Crystal	Symmetry	Case	measured	Method	Remark	Result
ε-HfH2	I4/mmm	-	-	DFT-r2SCAN	-	(ρλ)_c 18.40 10⁻¹⁶ Ω m²
AuCu3-type YIn3	Pm-3m	+1.5% biaxial strain in the (001) plane, other dimensions held	-	PET-MAD-S 1.6 (machine-learned potential)	-	strain energy per atom 4.004 meV atom⁻¹; ⟨σ_∥⟩ (tension positive) 1.692 GPa
B2 cobalt aluminide	-	-	band gap 0 eV (metallic, no gap)	RPBE	-	theoretical energy band gap 0.00 eV
ordered CuI0.75Br0.25	P-43m, No. 215	-	-	DFT-PBEsol	-	average electron effective mass 0.14 m_e
CInTi2	P63/mmc, No. 194	at 2.5 GPa	CInTi2 (P63/mmc) at ambient pressure: a = 3.134, c = 14.077 Å (polycrystal, X-ray diffraction), density 6.2 g/cm³ (theoretical density from lattice parameters)	DFT-PBEsol	-	a-axis lattice constant 3.091 Å; cell parameter along the c axis 13.94 Å; density ρ 6.409 g/cc; average nearest-neighbor distance 2.318 Å; d_min(In–first shell) 2.975 Å; distance from indium to the furthest atom in its first coordination sphere 3.091 Å
L12 scandium trialuminide	-	(110) biaxial strain, ε = -4.5%	-	DFT (LDA)	-	DOS within ~0.2 eV of E_F 0.313 states/eV per atom; avg. Fermi velocity v_F 6.966 10⁵ m/s; strain energy per atom 51.23 meV atom⁻¹; ⟨σ_∥⟩ (tension positive) -11.83 GPa
cubic rubidium sulfide	-	-	-	GW (G₀W₀@PBE)	-	theoretical smallest valence-to-conduction band gap at the same k-point 4.006 eV
hexagonal close-packed lutetium	-	at 1.5 GPa	Lu (P63/mmc) at ambient pressure: C44 26.8 GPa (single crystal), longitudinal speed of sound 2.765 km/s (293 K), transverse speed of sound 1.574 km/s (293 K); Lu (hcp, P63/mmc) at ambient pressure: Poisson's ratio 0.261, Debye temperature 166 K (calorimetric)	PET-OMAD-S (machine-learned potential)	-	C44 22.80 GPa; Poisson's ratio (Hill) 0.274; polycrystalline longitudinal sound velocity 2.862 km/s; transverse elastic wave velocity in the polycrystal 1.598 km/s; elastic Debye temperature θ_D 178.2 K
Al2LiPt	Fm-3m, No. 225	-	-	DFT (LDA)	-	DOS within ~0.2 eV of E_F 0.236 states/eV per atom; avg. Fermi velocity v_F 10.04 10⁵ m/s
wurtzite silicon carbide	-	-	SiC (3C, F-43m): Debye temperature 1200 K (300 K)	DFT-PBEsol	-	elastic Debye temperature θ_D 1140 K
D022 vanadium trialuminide	-	-	-	DFT-r2SCAN	-	theoretical energy band gap 0.00 eV
layered lithium cobalt oxide	R-3m, No. 166	at 10 GPa	-	DFT (LDA)	-	average electron effective mass 1.60 m_e
Li2AuSn	F-43m	at 16 GPa	-	PET-OMAD-S (machine-learned potential)	without LO-TO splitting	ω_max(Γ) 434 1/cm
2H-zinc sulfide	-	at 7.5 GPa	ZnS (P63mc) at ambient pressure: C44 28.6 GPa, Poisson's ratio 0.31 (single crystal); ZnS (phase not stated) at ambient pressure: Debye temperature 336 K (from elastic constants extrapolated to 0 K); ZnS (sphalerite, F-43m) at ambient pressure: longitudinal speed of sound 5.31 km/s, transverse speed of sound 2.56 km/s	PET-OMAD-S (machine-learned potential)	-	C44 26.77 GPa; Poisson's ratio (Hill) 0.363; polycrystalline longitudinal sound velocity 5.796 km/s; transverse elastic wave velocity in the polycrystal 2.688 km/s; elastic Debye temperature θ_D 345.7 K
rutile-type tungsten dioxide	-	-	-	DFT-PBEsol	-	DOS within ~0.4 eV of E_F 0.263 states/eV per atom; G_VRH 156.9 GPa; E_Hill 403.6 GPa; C11 456.4 GPa; C12 348.2 GPa; C13 170.3 GPa
zinc-blende AlAs	F-43m	+2% biaxial strain in the (111) plane, other dimensions held	unstrained AlAs (F-43m): band gap 2.2 eV (0 K)	MS2	-	theoretical energy band gap 1.76 eV